PBE+D3 gives an oxygen dopant on a nitrogen site (4-fold site) in CdSiN2 (R3m, #160) (1 in every 14 substituted) (remark: doubtful: it includes the strain energy of another functional's geometry) a substitution energy of -3.13 eV.
HSE06@PBE predicts that the 2H-Si0.5Ge0.5(11-20) surface (hydrogen-terminated film, 5.9 Å thick) has an E_vac − E_CBM of 2.65 eV.
DFT-PBE gives the ordered Cs0.5Na0.5F(11-20) surface (R-3m, #166) (9.5 Å thick film) an average nearest-neighbor distance ⟨dNN⟩ of 2.426 Å, a slab thickness between the outermost nuclei of 8.888 Å and a minimum distance between any two atoms of 2.207 Å.
HSE06@PBE gives the (100) surface of HfGeO4 (Cmmm) (13.1 Å film) a calculated energy gap of 2.68 eV.
B3LYP predicts that Sc3InGa2N6 (P3m1, #156) has a calculated max. energy gap near EF of 2.626 eV and a calculated energy of the lowest unoccupied state relative to the highest occupied state of 2.626 eV.
PW91 gives a neutral tellurium-on-germanium antisite defect (next to 6 Te) in SnGe2SeTe2 (P3m1, #156) (periodic cell with 24 atoms) (remark: doubtful: the moment doesn't fit the electron count, so bands are partly filled on this k-mesh) a total spin moment ms of the cell of 1.665 Bohr magnetons and a maximum spin magnetic moment on a single atom of 0.271 Bohr magnetons.
DFT-PBEsol gives In2Ga4P3As3 (Cm, #8) a directionally averaged hole effective mass (harmonic mean) of 0.117 m_0 and an energy of mixing ΔE_mix (reference states: In2PAs and Ga2PAs, both in space group Cm) of 16.07 meV/atom.
DFT-r2SCAN gives Pb3SiGe4 (P-43m) an electronic density of states near the Fermi level (within about 0.4 eV) of 0.118 states/eV per atom.
DFT (LDA) predicts that the TlInS2-III(11-20) surface (3.8 Å thick film) has an ionisation energy of 5.85 eV.
PET-MAD-S 1.6 (machine-learned potential) predicts that a neutral selenium-on-mercury antisite defect in CdHgSSe (Pmm2, #25) (32-atom supercell, referenced to the pure elements) has a ΔEf of 1.95 eV.
DFT-r2SCAN predicts that NbS (P-3m1, #164) has a lattice parameter a of 3.296 Å and a c-axis lattice parameter of 6.626 Å.
MACE-MPA-0 (machine-learned potential) gives Pb2Si2GeC3 (Fmm2) (remark: doubtful: the cell and its end members may not have kept one structure) an energy of mixing ΔE_mix (reference states: PbSiGe2 and PbSiC2, both in space group P-4m2) of 75.86 meV/atom.
SevenNet-l3i5+D3(BJ) (machine-learned potential) predicts that a nitrogen dopant on an oxygen site (next to 1 Cu) in Cu2ScAlO4 (P-3m1, #164) (1 in every 16 substituted) has a substitution energy of 4.18 eV.
PBEsol+D3(BJ) gives a 2D sheet of Sn2SiGeS8 an E_f of -0.50 eV per atom.
DFT (LDA) gives a sheet of WS2 (P63/mmc) (3 layers) an ionisation energy of 5.31 eV. In experiments on WS2 (R3m), the ionisation energy is 5.74 eV (film, 1 layer).
DFT-PBEsol predicts that the TiIrSi2(001) surface (P21/m, #11) (12.0 Å thick film) has an average nearest-neighbor distance ⟨dNN⟩ of 2.406 Å, a slab thickness between the outermost nuclei of 11.26 Å and a minimum distance between any two atoms of 2.365 Å.